We ran r2SCAN+rVV10 on Eu2GeO4 (I4/mmm) (remark: the magnetic order is undecided) and found that its maximum local magnetic moment is 6.68 Bohr magnetons, its μ_0M_s is 1.83 T, its spin polarization ratio at the Fermi energy (absolute value) is 88 % and its energy advantage of parallel spin alignment over the best alternative arrangement is 3 meV per magnetic atom.

We ran r2SCAN+rVV10 on YCrS3 (Pnma) (remark: the magnetic order is undecided) and found that its maximum local magnetic moment is 2.67 Bohr magnetons, its μ_0M_s is 0.00 T and its energy advantage of parallel spin alignment over the best alternative arrangement is 0.0 meV per magnetic atom.

When KVF3 (R-3m) is calculated with PBE0, the maximum local magnetic moment is 2.27 Bohr magnetons, the μ_0M_s is 0.00 T and the energy advantage of parallel spin alignment over the best alternative arrangement is -76 meV per magnetic atom.

When Gd2Ir3Ga (R-3m) is calculated with DFT (r2SCAN), the maximum local magnetic moment is 7.08 Bohr magnetons, the μ_0M_s is 1.53 T, the spin polarization ratio at the Fermi energy (absolute value) is 5 % and the energy advantage of parallel spin alignment over the best alternative arrangement is 8 meV per magnetic atom.

When Cs2NiF5 (P4/mmm) is calculated with PBE+U, the maximum local magnetic moment is 1.03 Bohr magnetons, the μ_0M_s is 0.00 T and the energy advantage of parallel spin alignment over the best alternative arrangement is -42 meV per magnetic atom.

We ran r2SCAN+rVV10 on CsPbGdS4 (P21) and found that its maximum local magnetic moment is 6.99 Bohr magnetons, its μ_0M_s is 0.00 T and its energy advantage of parallel spin alignment over the best alternative arrangement is -1 meV per magnetic atom.

We ran r2SCAN+U on RbNiF4 (P21/c) (remark: the magnetic order is undecided) and found that its maximum local magnetic moment is 0.99 Bohr magnetons, its μ_0M_s is 0.14 T and its energy advantage of parallel spin alignment over the best alternative arrangement is 0.0 meV per magnetic atom.

We ran DFT (r2SCAN) on K2CrF4 (I4/mmm) and found that its maximum local magnetic moment is 3.15 Bohr magnetons, its μ_0M_s is 0.41 T and its energy advantage of parallel spin alignment over the best alternative arrangement is 0.0 meV per magnetic atom.

When Pb2NiIrO6 (R3m) is calculated with DFT (PBE), the maximum local magnetic moment is 1.50 Bohr magnetons, the μ_0M_s is 0.00 T, the spin polarization ratio at the Fermi energy (absolute value) is 0.0 % and the energy advantage of parallel spin alignment over the best alternative arrangement is -56 meV per magnetic atom.

When Li4PtN2 (Immm) is calculated with DFT (r2SCAN), the maximum local magnetic moment is 0.54 Bohr magnetons, the μ_0M_s is 0.00 T and the energy advantage of parallel spin alignment over the best alternative arrangement is -117 meV per magnetic atom.

When Sr4MnTe5 (R-3m) is calculated with DFT (r2SCAN), the maximum local magnetic moment is 4.59 Bohr magnetons, the μ_0M_s is 0.00 T and the energy advantage of parallel spin alignment over the best alternative arrangement is -14 meV per magnetic atom.

When SmFeN2 (P3121) is calculated with DFT (r2SCAN) (remark: 4f moments left out), the maximum local magnetic moment is 2.93 Bohr magnetons, the μ_0M_s is 0.00 T and the energy advantage of parallel spin alignment over the best alternative arrangement is -706 meV per magnetic atom.

When MnCo2P (Fm-3m) is calculated with DFT (r2SCAN), the maximum local magnetic moment is 3.35 Bohr magnetons, the μ_0M_s is 1.61 T, the spin polarization ratio at the Fermi energy (absolute value) is 100 % and the energy advantage of parallel spin alignment over the best alternative arrangement is 236 meV per magnetic atom.

We ran DFT (r2SCAN) on MnNiAs (P63/mmc) and found that its maximum local magnetic moment is 4.11 Bohr magnetons, its μ_0M_s is 1.10 T, its spin polarization ratio at the Fermi energy (absolute value) is 54 % and its energy advantage of parallel spin alignment over the best alternative arrangement is 7 meV per magnetic atom.

When NaLaNiRuO6 (R3) is calculated with r2SCAN+U (remark: the magnetic order is undecided), the maximum local magnetic moment is 1.64 Bohr magnetons, the μ_0M_s is 0.00 T, the spin polarization ratio at the Fermi energy (absolute value) is 0.0 % and the energy advantage of parallel spin alignment over the best alternative arrangement is -1 meV per magnetic atom.

We ran r2SCAN+rVV10 on EuBiSb (Cmcm) and found that its maximum local magnetic moment is 6.84 Bohr magnetons, its μ_0M_s is 0.00 T, its spin polarization ratio at the Fermi energy (absolute value) is 0.0 % and its energy advantage of parallel spin alignment over the best alternative arrangement is -6 meV per magnetic atom.

We ran r2SCAN+rVV10 on MnPS4 (P21/m) and found that its maximum local magnetic moment is 3.67 Bohr magnetons, its μ_0M_s is 0.37 T and its energy advantage of parallel spin alignment over the best alternative arrangement is 4 meV per magnetic atom.

We ran DFT (r2SCAN) on EuNiAl4Si2 (P4/mmm) and found that its maximum local magnetic moment is 6.77 Bohr magnetons, its μ_0M_s is 0.59 T, its spin polarization ratio at the Fermi energy (absolute value) is 22 % and its energy advantage of parallel spin alignment over the best alternative arrangement is 7 meV per magnetic atom.

We ran r2SCAN+U on Cr2F5 (C2/m) and found that its maximum local magnetic moment is 2.91 Bohr magnetons, its μ_0M_s is 0.00 T and its energy advantage of parallel spin alignment over the best alternative arrangement is -74 meV per magnetic atom. When Cr2F5 (C2/c) is measured, the ordered moment is 3.59 μB (for Cr, the larger of two sites', assigned to Cr²⁺, at 2 K, by neutron diffraction, on a powder).

We ran DFT (r2SCAN) on LiMoF6 (R-3) (remark: the magnetic order is undecided) and found that its maximum local magnetic moment is 0.52 Bohr magnetons, its μ_0M_s is 0.11 T and its energy advantage of parallel spin alignment over the best alternative arrangement is 0.0 meV per magnetic atom.

We ran r2SCAN+rVV10 on clinopyroxene CaCoSi2O6 and found that its maximum local magnetic moment is 2.58 Bohr magnetons, its μ_0M_s is 0.00 T and its energy advantage of parallel spin alignment over the best alternative arrangement is -3 meV per magnetic atom. In experiments on it, the ordered moment is 3.3 μB (for Co, give or take 0.15, by neutron diffraction, on a powder).

We ran DFT (r2SCAN) on Sr3YCo2O8 (Amm2) and found that its maximum local magnetic moment is 2.72 Bohr magnetons and its μ_0M_s is 0.33 T.

We ran DFT (r2SCAN) on MnRhGe (Pnma) and found that its maximum local magnetic moment is 3.89 Bohr magnetons, its μ_0M_s is 1.02 T and its spin polarization ratio at the Fermi energy (absolute value) is 3 %.

When Na2NiOsO6 (P21/c) is calculated with r2SCAN+U, the maximum local magnetic moment is 1.68 Bohr magnetons, the μ_0M_s is 0.00 T and the energy advantage of parallel spin alignment over the best alternative arrangement is -33 meV per magnetic atom.